Computed values

trigonal La<sub>2</sub>PdAl<sub>6</sub> in P-3m1, no. 164, (10-10) face, t<sub>film</sub> = 5.2 Å by DFT-PBEsol => surface energy 1.1 J/m²
Fe2Co3Pt5 in P4/mmm, (110) surface, 7.6 Å film by DFT-PBEsol => density of states within about 0.2 eV of the Fermi level 1.187 states/eV per atom, spin polarisation near the Fermi level -54.06 %, largest spin moment on one atom 3.143 μB
TiNbMo2 in Fm-3m by DFT (r2SCAN) => density of states within about 0.4 eV of the Fermi level 1.145 states/eV per atom
Cu2HfSSe2 in C2/m, (001) surface, 13.3 Å film by DFT-PBEsol => ionization potential 4.4 eV
tetragonal Sr<sub>2</sub>Pd<sub>3</sub>ZnAl<sub>4</sub> in P-4m2, no. 115 by BEEF-vdW => density of states within about 0.4 eV of the Fermi level 0.549 states/eV per atom
orthorhombic ordered Sr<sub>2</sub>Si<sub>0.5</sub>Ge<sub>0.5</sub>O<sub>4</sub> in F222, no. 22 by DFT-PBEsol => mean electron mass 0.41 electron masses
monoclinic Mg<sub>6</sub>ZnGa in C2/m, no. 12, neutral Mg<sub>Zn</sub>, 32-atom simulation cell by DFT-PBEsol => density of states within about 0.4 eV of the Fermi level 0.394 states/eV per atom
triclinic PbSnSe<sub>2</sub> in P-1, no. 2 by r2SCAN+SOC => computed gap between filled and empty levels 0.194 eV
LaFeCoB2 in I-4m2, neutral La-on-Fe antisite, 25-atom cell by DFT (r2SCAN) (remark: doubtful: the average over energy may be far from the value at the Fermi level itself, and can even change the other way) => density of states within about 0.4 eV of the Fermi level 0.510 states/eV per atom
rhombohedral ordered Hg<sub>0.25</sub>Zn<sub>0.75</sub>S in R3m, no. 160, neutral Zn<sub>Hg</sub> (site 1 of 2), pure-element reservoirs, 48-atom supercell by r2SCAN+SOC (remark: doubtful: it includes the strain energy of another functional's geometry) => defect formation energy -1.6 eV
hexagonal Hf<sub>5</sub>Si<sub>3</sub> in P6<sub>3</sub>/mcm, no. 193, Ru<sub>Hf</sub> (8-fold site), substitution level 1/20 by hybrid DFT (HSE06) => density of states within about 0.4 eV of the Fermi level 0.417 states/eV per atom
BaYAgSe3 in Cmcm, (110) surface, 8.1 Å film by DFT (r2SCAN) => electron affinity 2.8 eV
monoclinic HgSbTeI in Cm, no. 8, (010) face, t<sub>film</sub> = 6.4 Å by PET-OMat-S (machine-learned potential) => surface energy 0.3 J/m²
tetragonal cadmium germanium nitride in I-42d, no. 122 by DFT (r2SCAN) => lattice constant a 4.920 Å, lattice constant c 8.624 Å
orthorhombic Fe<sub>3</sub>CoPtNi<sub>3</sub> in Fmmm, no. 69, Cu<sub>Ni</sub> (site 1 of 3), Cu doping level: 8.33% by DFT-PBEsol => density of states within about 0.4 eV of the Fermi level 0.926 states/eV per atom, spin polarisation near the Fermi level -38.38 %, net spin moment of the cell 46.78 μB, largest spin moment on one atom 2.765 μB
rhombohedral GaAl<sub>6</sub>PAs<sub>6</sub> in R3m, no. 160, neutral P<sub>i</sub>, 42-atom simulation cell by DFT-PBEsol (remark: doubtful: the moment doesn't fit the electron count, so bands are partly filled on this k-mesh) => net spin moment of the cell 0.625 μB, largest spin moment on one atom 0.150 μB
Pt3Ag3Te8 in R-3m, I substituting for Te (next to 1 Ag and 3 Pt), 1 in 16 by DFT-PBEsol => density of states within about 0.4 eV of the Fermi level 0.551 states/eV per atom
orthorhombic AlSiP<sub>3</sub> in Pnma, no. 62 by DFT-PBEsol => volume 17 Å³ per atom [measured: volume = 17.61 Å³/atom (diffraction)]
SrPd2Sb in Pmmn by DFT-PBEsol => volume 23 Å³ per atom
tetragonal Ta<sub>3</sub>Cr in P4/mmm, no. 123, neutral V<sub>Ta</sub> (13-fold site), 32-atom simulation cell by DFT (r2SCAN) => density of states within about 0.4 eV of the Fermi level 1.127 states/eV per atom
CdI2-type zirconium ditelluride by optB86b-vdW => density of states within about 0.4 eV of the Fermi level 0.340 states/eV per atom
rhombohedral MgSc<sub>4</sub>RuGa<sub>2</sub> in R-3m, no. 166, neutral Ga<sub>Ru</sub>, pure-element reservoirs, 32-atom supercell by hybrid DFT (HSE06) (remark: doubtful: it includes the strain energy of another functional's geometry) => defect formation energy -0.1 eV
tetragonal Li<sub>2</sub>AgAsS<sub>4</sub> in I-42m, no. 121 by DFT-PBEsol => energy of formation -0.6 eV per atom
L10 CoNi, (110) face, t<sub>film</sub> = 5.1 Å by DFT (LDA) => density of states within about 0.2 eV of the Fermi level 1.680 states/eV per atom, spin polarisation near the Fermi level -74.51 %, largest spin moment on one atom 1.813 μB